Simulation summary

hybrid DFT (HSE06) run on monoclinic Sn₄(CO₃)Br₆·H₂O in P2₁/m finished: computed least direct gap = 3.47 eV
hybrid DFT (HSE06) run on trigonal SrCu₂GeS₄ in P3₂21 finished: computed least direct gap = 2.43 eV, computed band gap with spin-orbit coupling = 2.36 eV; vs measured: SrCu2GeS4 (trigonal): band gap = 2.8 eV
hybrid DFT (HSE06) run on orthorhombic YGaN₂ in Pmc2₁ finished: computed least direct gap = 2.42 eV, density = 5.39 g/cm³, energy above competing phases = 211 meV/atom
hybrid DFT (HSE06) run on monoclinic InSbSe in Pm finished: computed least direct gap = 1.67 eV, computed band gap with spin-orbit coupling = 1.31 eV
hybrid DFT (HSE06) run on rhombohedral CrGeS₃ in R3̄ finished: computed least direct gap = 2.51 eV
hybrid DFT (HSE06) run on BiMnO(AsO4) in P-1 finished: computed least direct gap = 3.71 eV, density = 6.17 g/cm³, energy above competing phases = -29 meV/atom
hybrid DFT (HSE06) run on Ba3B2N4 in P212121 finished: computed least direct gap = 3.74 eV, computed band gap with spin-orbit coupling = 3.55 eV
hybrid DFT (HSE06) run on orthorhombic K₂S₃ in Cmc2₁ finished: computed least direct gap = 2.42 eV
hybrid DFT (HSE06) run on orthorhombic CuIn₂AsTe₂ in Imm2 finished: computed least direct gap = 0.52 eV, computed band gap with spin-orbit coupling = 0.36 eV
hybrid DFT (HSE06) run on monoclinic Li₄Fe₃Cr₃Sb₂O₁₆ in Cm finished: computed least direct gap = 3.14 eV
hybrid DFT (HSE06) run on orthorhombic SrTeO₄ in Pbcn finished: computed least direct gap = 4.46 eV, density = 5.01 g/cm³, energy above competing phases = -130 meV/atom
hybrid DFT (HSE06) run on beta-PrZnPO in R3̄m (remark: 4f levels left out) finished: computed least direct gap = 1.98 eV
hybrid DFT (HSE06) run on Li3SmCl6 in R3 (remark: 4f levels left out) finished: computed least direct gap = 6.44 eV, computed band gap with spin-orbit coupling = 6.22 eV
hybrid DFT (HSE06) run on orthorhombic AgZnInSe₃ in C222₁ finished: computed least direct gap = 1.24 eV, computed band gap with spin-orbit coupling = 1.16 eV
hybrid DFT (HSE06) run on monoclinic MgSb₄Se₇ in C2/m finished: computed least direct gap = 0.73 eV
hybrid DFT (HSE06) run on Ca11Al14O32 in C2 finished: computed least direct gap = 4.90 eV
hybrid DFT (HSE06) run on rhombohedral Ca₃Bi₂Te₆ in R3̄m finished: computed least direct gap = 1.35 eV, computed band gap with spin-orbit coupling = 0.25 eV
hybrid DFT (HSE06) run on tetragonal Zn₂AuAlS₄ in I4̄2m finished: computed least direct gap = 2.61 eV
hybrid DFT (HSE06) run on orthorhombic LaNbO₄ in Cmc2₁ finished: computed least direct gap = 4.61 eV, computed band gap with spin-orbit coupling = 4.41 eV; vs measured: LaNbO4 (C2/c): optical gap = 4.35 eV (from a fit that allows for excitons, at an unstated temperature, by diffuse reflectance, on a powder); LaNbO4 (monoclinic fergusonite, C2/c): band gap = 4.35 eV (powder, UV-vis diffuse reflectance)
hybrid DFT (HSE06) run on triclinic LaCuW₂O₈ in P1̄ finished: computed least direct gap = 2.70 eV
hybrid DFT (HSE06) run on BiMgO3 in R3 finished: computed least direct gap = 2.68 eV
hybrid DFT (HSE06) run on triclinic YWN₂ in P1̄ finished: computed least direct gap = 0.75 eV, computed band gap with spin-orbit coupling = 0.28 eV
hybrid DFT (HSE06) run on orthorhombic Bi₂GeO₅ in Cmc2₁ finished: computed least direct gap = 3.86 eV; vs measured: Bi2GeO5 (orthorhombic, Cmc21): optical gap = 3.35 eV (powder, nanostructure, from absorption edge near 370 nm, nanosheet microflowers, UV-vis diffuse reflectance)
hybrid DFT (HSE06) run on monoclinic Ca₃Si₂P₄ in P2₁/c finished: computed least direct gap = 1.53 eV